2H-NbSe2 [P63/mmc], +1.5% shear strain between [1-100] and [0001] by r2SCAN+D3(BJ) (remark: without LO-TO splitting) -> highest optical phonon frequency at Γ 301 cm-1
ZnCN2 [R-3m], -0.8% biaxial strain in the (11-20) plane by DFT-PBEsol -> calculated band-gap energy 2.0 eV [experiment: unstrained ZnCN2 (I-42d): band gap 4.32 eV (indirect gap)]
CoZnSi [No. 11] by DFT-HSE06 -> volume per atom 13 Å³/atom
NaAsH$_2$ [No. 8] by DFT-PBEsol -> softest optical mode frequency at q = 0 (negative if unstable) 74.67 cm-1
La4NiIn3 [Pmm2] by vdW-DF2 -> N(E) within ~0.2 eV of E$_F$ 1.149 states/eV per atom
SrCaMn$_4$P$_4$ [No. 65] by DFT (LDA) -> net spin moment 0.4 μB/atom
Be$_2$Cd$_2$SeTe$_3$ [No. 42] by optPBE-vdW (remark: without LO-TO splitting) -> highest optical phonon frequency at Γ 439 cm-1
Cs$_5$H$_3$F$_2$ [No. 12] by DFT-PBEsol -> softest optical mode frequency at q = 0 (negative if unstable) 35.72 cm-1, orientationally averaged electronic relative permittivity ε$_r$,∞ 2.923, isotropically averaged refractive index n(λ → ∞) 1.710
Ba$_2$BiNbO$_6$ [No. 148], (0001) in-plane biaxial strain of -1% by PET-OMat-S (machine-learned potential) -> volume per atom 16 Å³/atom
CdSiO$_3$ (cadmium metasilicate) [No. 148] by DFT-r2SCAN -> calculated band-gap energy 3.1 eV [experiment: CdSiO3 (P21/c): band gap 5.1 eV (powder, 10 K, synchrotron UV-VUV luminescence excitation edge)]
ZrNi$_2$P$_2$ [No. 139] by MACE-MPA-0 (machine-learned potential) -> softest optical mode frequency at q = 0 (negative if unstable) 121.3 cm-1
TaS$_2$ (tantalum disulfide) [No. 166], (0001) in-plane biaxial strain of -0.8% by r2SCAN+D3(BJ) -> ε$_{zz}$ (z normal to the (0001) plane) 0.301 %
Mg$_4$AuAg$_2$ [No. 166] by DFT-PBEsol -> volume per atom 19 Å³/atom
CdZn$_3$O$_4$ [No. 115], +1% uniaxial deformation along [001] by DFT-r2SCAN -> strain-induced change in total energy 0.199 meV/atom, axial stress under uniaxial loading (tensile positive) 0.509 GPa
MgZnCd2Te4 [Cm] by DFT-r2SCAN -> a-axis length 15.08 angstrom, b-axis length 4.531 angstrom, c lattice constant 7.871 angstrom, density ρ 5.172 g/cm3, avg. NN distance r$_{NN}$ 2.734 angstrom, cell angle beta (conventional cell) 99.89 °
CdPb$_3$S$_2$Se$_2$ [No. 25] by PET-OMAD-S (machine-learned potential) -> ΔE$_f$ -0.5 eV/atom
InPbCrF$_6$ [No. 143] by r2SCAN+rVV10 -> electron effective mass m* 1.06 m0
Zr3RhNi2 [P4/mmm] by SevenNet-l3i5 (machine-learned potential) -> elastic stiffness c44 27.35 GPa, Poisson's ratio (Voigt–Reuss–Hill average) 0.428, longitudinal sound velocity v$_l$ (polycrystalline) 4.955 km/s, transverse elastic wave velocity in the polycrystal 1.758 km/s, elastic Debye temperature θ$_D$ 230.5 K
Nb4Se3S [P-6m2], at 5 GPa by DFT-r2SCAN -> ΔV/V$_0$ -3.074 %
GeGaAsS [P3m1] by rev-vdW-DF2 -> elastic stiffness c13 16.76 GPa, elastic stiffness c33 25.73 GPa, elastic stiffness c44 12.36 GPa, Poisson's ratio (Voigt–Reuss–Hill average) 0.233
Mo$_6$PtAg [No. 200] by DFT-PBEsol -> a-axis length 4.969 angstrom, density ρ 11.89 g/cm3, avg. NN distance r$_{NN}$ 2.549 angstrom
Ti3Fe [Immm] by DFT-PBEsol -> N(E) within ~0.2 eV of E$_F$ 1.075 states/eV per atom, mean carrier speed at the Fermi energy 2.425 10⁵ m/s, Hill-averaged shear modulus G$_H$ 69.02 GPa, E$_{VRH}$ 179.1 GPa, Poisson's ratio (Voigt–Reuss–Hill average) 0.298, longitudinal sound velocity v$_l$ (polycrystalline) 6.450 km/s
ScInN$_2$ [No. 8] by DFT-PBEsol -> static ε$_r$ 13
W$_4$RhAl$_5$ [No. 83] by PET-OMAD-S (machine-learned potential) -> ΔE$_f$ -0.1 eV/atom